DFT results

crystal & symmetry & system & theory & remark & result & experimental value \\
\hline
Sc$_{6}$P$_{2}$S$_{3}$O & P$\bar{1}$, No. 2 & - & DFT-r2SCAN & - & lattice constant a 3.629 Å; lattice constant b 7.300 Å; lattice constant c 8.169 Å & - \\
CdZn3O4 & R-3m & Al substituting for Zn (site 2 of 2), 16.7% Al & DFT-r2SCAN & - & lattice constant a 3.016 Å; lattice constant c 33.29 Å; mean distance from the doped site to its 6 nearest neighbours 2.011 Å; change in volume per atom 4.104 % & - \\
ordered In$_{0.6}$Ga$_{0.4}$N & Imm2, No. 44 & Sb dopant on a N site (site 3 of 3), 1 in 15 & DFT-r2SCAN & - & lattice constant a 3.434 Å; lattice constant b 17.42 Å; lattice constant c 4.893 Å; mean distance from the doped site to its 4 nearest neighbours 2.574 Å; change in volume per atom 6.216 % & - \\
α-Zn$_{3}$P$_{2}$ & - & Co dopant on a Zn site (site 2 of 3), 1 in 24 & DFT-HSE06 & - & lattice constant a 8.082 Å; lattice constant c 11.40 Å; mean distance from the doped site to its 4 nearest neighbours 2.413 Å; change in volume per atom -0.476 % & - \\
ThPt$_{2}$Si$_{2}$ & Fmmm, No. 69 & - & DFT-PBEsol & - & lattice constant a 5.940 Å; lattice constant b 5.958 Å; lattice constant c 9.939 Å; density 12.81 g/cm³; mean distance to the nearest neighbour 2.575 Å; mean distance from Th to its 16 nearest neighbours 3.228 Å & - \\
Fe$_{3}$Nb$_{3}$SO$_{11}$ & P1, No. 1 & middle pair & DFT-PBEsol & not the ground state & lattice constant a 7.744 Å; lattice constant b 7.919 Å; lattice constant c 8.772 Å; shortest distance between the two S atoms 3.172 Å & - \\
Co$_{3}$NiP$_{4}$ & Pm, No. 6 & Au dopant on a Co site (site 1 of 3), 1 in 12 & DFT-r2SCAN & - & lattice constant a 5.044 Å; lattice constant b 3.328 Å; lattice constant c 5.684 Å; mean distance from the doped site to its 10 nearest neighbours 2.605 Å; change in volume per atom 3.980 % & - \\
LiLa$_{2}$O$_{3}$H & Immm, No. 71 & - & DFT-HSE06 & - & lattice constant a 3.557 Å; lattice constant b 3.757 Å; lattice constant c 12.86 Å; density 6.447 g/cm³; mean distance to the nearest neighbour 2.113 Å; shortest distance between two atoms 1.779 Å & a = 3.572, b = 3.764, c = 12.979 Å (on the paper's own axes), density = 6.4 g/cm³ (orthorhombic, approximate value) \\
Ba2SeTe & P4/mmm & - & DFT-HSE06 & - & lattice constant a 4.847 Å; lattice constant c 6.858 Å; density 4.960 g/cm³; mean distance to the nearest neighbour 3.427 Å; shortest distance between two atoms 3.427 Å & - \\
CmPd$_{3}$ & Pm$\bar{3}$m, No. 221 & - & DFT-PBEsol & - & lattice constant a 4.089 Å & - \\
antiperovskite Ca3SnO & Pm-3m & Cu substituting for Ca, 1 in 21 & DFT-r2SCAN & - & lattice constant a 4.814 Å; mean distance from the doped site to its 2 nearest neighbours 2.610 Å; change in volume per atom -0.232 % & - \\
wurtzite InAs & P63mc & - & DFT-r2SCAN & - & lattice constant a 4.309 Å; lattice constant c 7.084 Å & a = 4.274 Å (wurtzite) \\
D022 NbPd$_{3}$ & - & Ta dopant on a Nb site, 1 in 9 & DFT-r2SCAN & - & lattice constant a 3.900 Å; lattice constant c 8.023 Å; mean distance from the doped site to its 12 nearest neighbours 2.778 Å; change in volume per atom -0.059 % & - \\
Sb$_{6}$SeTe$_{8}$ & C2/m, No. 12 & - & HSE06+D3 & - & lattice constant a 21.99 Å; lattice constant b 4.225 Å; lattice constant c 10.50 Å; density 6.408 g/cm³; mean distance to the nearest neighbour 2.988 Å; β of the conventional cell 103.5 ° & - \\
CoFe & P$\bar{3}$m1, No. 164 & Au dopant on a Co site (site 2 of 3), 1 in 18 & DFT-r2SCAN & - & lattice constant a 4.034 Å; lattice constant c 9.880 Å; mean distance from the doped site to its 14 nearest neighbours 2.684 Å; change in volume per atom 1.903 % & - \\
Hf$_{2}$Ta$_{3}$ & - & slab cut parallel to the (001) plane, about 9 Å thick ({433} on the underlying cubic axes) & DFT-PBEsol & - & lattice constant a 4.737 Å; lattice constant b 13.81 Å; mean distance to the nearest neighbour 2.737 Å; height between the outermost atoms 7.916 Å & - \\